Simulation summary

Formula; Symmetry; System; Theory; Remark; Result; lab value
CoPtPdNi; Pm; -; DFT-PBE; doubtful: it includes the strain energy of another functional's geometry; ΔE_f 0.0 eV per atom; -
GeSb2S4; I-4m2; -; DFT-PBE; -; "mass per unit volume 4.502 g/cm3; nearest-neighbor distance averaged over all atoms 2.715 Å; a-axis lattice constant 5.490 Å; lattice constant c 10.88 Å; mean distance between the S site and its first-shell neighbors 2.736 Å"; -
Ba2SrTi3O9; Amm2; +0.8% biaxial strain in the (001) plane; DFT-PBEsol; -; "longest Ti–neighbour distance in the first coordination sphere 2.124 Å; ε_zz (z normal to the (001) plane) -0.430 %"; -
AgYSTe; Pmm2, No. 25; -2% biaxial strain in the (001) plane; DFT-r2SCAN; -; "directional harmonic mean hole mass ⟨1/m_h*⟩⁻¹ 0.630 m_e; strain energy 6.292 meV atom⁻¹; average in-plane stress (σ_xx + σ_yy)/2 (tensile > 0) -1.931 GPa"; -
In4TeSeS2; P3m1, No. 156; -; SevenNet-0+D3(BJ) (machine-learned potential); -; V/N 29 Å3/atom; -
SiO2; P3121, No. 152; +2.4% biaxial strain in the (0001) plane; PBE+D3; -; calculated direct band gap 6.465 eV; unstrained SiO2 (P42/mnm): optical gap = 8.75 eV (single crystal, 290 K, optical absorption threshold)
CO2; C2/c, No. 15; -; DFT-PBEsol; -; conduction-band effective mass 0.96 m_e; -
MnZrO3; R-3; -1.6% uniaxial strain along [1-100]; DFT-PBEsol; doubtful; conduction-band effective mass 2.20 m_e; -